First-principles data

Within DFT (PBE), a (11-20)-oriented alpha-AlLiO2 surface (7.1 Å film) is found to have an ionization energy of 5.7 eV.

GeSiO4 in No. 31 was studied in DFT (PBEsol), where its volume equals 9 Å3/atom.

Within DFT (PBEsol), the point defect N_O (3-fold site) in Nb2LiNaO6 in No. 146 (1 in 24) is found to have a lattice parameter along the a axis of 5.350 Å, a c-axis lattice parameter of 13.84 Å, a ⟨d_NN⟩ (dopant site, 3-fold coordination) of 2.125 Å and a change in cell volume per atom of 0.783 %.

Pd4Co3 in No. 12 was studied in DFT-LDA, where its lattice parameter along the a axis equals 11.14 Å, its unit-cell edge length b equals 2.639 Å, its c-axis lattice parameter equals 6.396 Å, its density equals 11.33 g/cc, its mean distance to the closest neighbouring atom equals 2.498 Å and its interaxial angle β in the conventional cell equals 110.1 degrees.

The neutral point defect V_Li in layered TiLiO2 in No. 166 (28-atom cell, from the pure elements) was studied in DFT (r2SCAN), where its ΔE_f equals 1.5 eV.

ZnCd5S5Se in No. 156 was studied in DFT (r2SCAN), where its lattice parameter along the a axis equals 4.123 Å and its c-axis lattice parameter equals 20.34 Å.

The neutral point defect V_Ti (site 2 of 2) in Ti3NbHf2C6 in No. 12 (24-atom cell, from the pure elements) was studied in DFT (PBE), where its ΔE_f equals 8.5 eV.

Within DFT (r2SCAN), TiSiO4 in No. 109 is found to have a volume of 9 Å3/atom.

The (010) surface of Cd3SSe2 in Imm2 (19.1 Å film) was studied in DFT (r2SCAN), where its calculated minimum direct energy gap equals 1.528 eV.

a (110)-oriented KCsTe3 surface in No. 36 (6.9 Å film) was studied in PBE+D3 (remark: doubtful: it includes the strain energy of another functional's geometry), where its specific surface energy equals 0.3 J/m².

a (001)-oriented AgAsO2 surface in No. 5 (12.6 Å film) was studied in DFT (PBEsol), where its electron affinity (EA) equals 2.9 eV.

Within WC, ZrHf3Pb4S12 in No. 6 (remark: doubtful: it includes the strain energy of another functional's geometry) is found to have an E_form of -1.2 eV per atom.

Within DFT-LDA, a neutral N vacancy (site 4 of 4) in Sc2InN3 in P-3m1 (36-atom cell, from the pure elements) (remark: doubtful: it includes the strain energy of another functional's geometry) is found to have a ΔE_f of 1.8 eV.

Ni3SnPbS2 in R-3m was studied in SevenNet-0 (machine-learned potential), where its G_VRH equals 20.80 GPa, its E_Hill equals 55.44 GPa, its elastic constant C11 equals 91.93 GPa, its elastic constant C12 equals 48.22 GPa, its elastic constant C13 equals 43.33 GPa and its elastic constant C33 equals 59.71 GPa.

The (001) surface of monoclinic HfO2 in P21/c (10.4 Å film) was studied in DFT (PBEsol), where its electron affinity (EA) equals 3.4 eV. Measurements on HfO2 (phase not stated) find an electron affinity of 2.5 eV.

SnMg2SiN4 in No. 82 was studied in revPBE, where its direction-averaged hole mass m_h (harmonic mean) equals 1.099 mₑ.

a (10-10)-oriented wurtzite ZnSe surface (3.5 Å film) was studied in HSE06@PBE, where its electron affinity (EA) equals 3.1 eV. Experimentally, ZnSe (cubic, F-43m) has an electron affinity of 4.09 eV.

Within revPBE, TiIn3O6 in R3 (remark: doubtful: it includes the strain energy of another functional's geometry) is found to have an E_form of -1.7 eV per atom.

The neutral point defect H_i in MnS in No. 166 (28-atom cell) was studied in DFT (PBE), where its net spin magnetization integrated over the cell equals 1 μ_B and its largest on-site spin moment equals 4.075 μ_B.

Within DFT (r2SCAN), the neutral point defect V_Sn (site 2 of 3) in Sn9Si3O16 in No. 21 (28-atom cell, from the pure elements) is found to have a ΔE_f of 3.2 eV.

Within DFT (PBEsol), a (001)-oriented AlZr2N3 surface in No. 139 (6.7 Å film) is found to have a specific surface energy of 1.9 J/m².

Within rev-vdW-DF2, Ge2Si in No. 139 is found to have a lattice parameter along the a axis of 3.257 Å, a c-axis lattice parameter of 10.50 Å, a density of 5.165 g/cc, a mean distance to the closest neighbouring atom of 2.724 Å and an average interlayer spacing of 5.252 Å.

The (110) surface of OsRuAs4 in P2/m (10.6 Å film) was studied in DFT (PBEsol) (remark: doubtful: it includes the strain energy of another functional's geometry), where its specific surface energy equals 1.5 J/m².

Within BLYP, β-Sn-type InSb (under -1% of biaxial strain in the (001) plane) is found to have a density of states N(E) averaged over approximately E_F ± 0.4 eV of 0.396 states/eV per atom.

Pb substituting for Sb (6-fold site) in CaSb2 in P21/m (1 in 16) was studied in optB86b-vdW, where its density of states N(E) averaged over approximately E_F ± 0.4 eV equals 0.307 states/eV per atom.

The neutral point defect V_Te (site 5 of 6) in InSb3Te6 in No. 8 (30-atom cell) was studied in PBE+D3, where its density of states N(E) averaged over approximately E_F ± 0.4 eV equals 0.305 states/eV per atom.

The (001) surface of Mg2MnB6 in C2/m (6.2 Å film) was studied in DFT (PBE), where its work function equals 3.8 eV.

a (11-20)-oriented wurtzite CdTe surface in No. 186 (7.0 Å film) was studied in revPBE+D3(BJ), where its ionization energy equals 5.1 eV. In the lab, CdTe (phase not stated) shows an ionisation energy of 5.78 eV (p-type, quoted as hole affinity).

Within PBE0@PBE, the (100) surface of Zn5S4Se in Imm2 (3.8 Å film) is found to have a calculated minimum direct energy gap of 4.630 eV.

The (110) surface of B2 IrAl in Pm-3m (8.4 Å film) was studied in MACE-MPA-0 (machine-learned potential), where its specific surface energy equals 1.9 J/m².

a (001)-oriented MgC2 surface in No. 139 (16.9 Å film) was studied in HSE06@PBE, where its ionization energy equals 7.6 eV.

Within DFT (PBEsol), δ-TiN is found to have a volume of 9 Å3/atom. In the lab, TiN (Fm-3m) shows a volume of 9.51 Å³/atom (diffraction).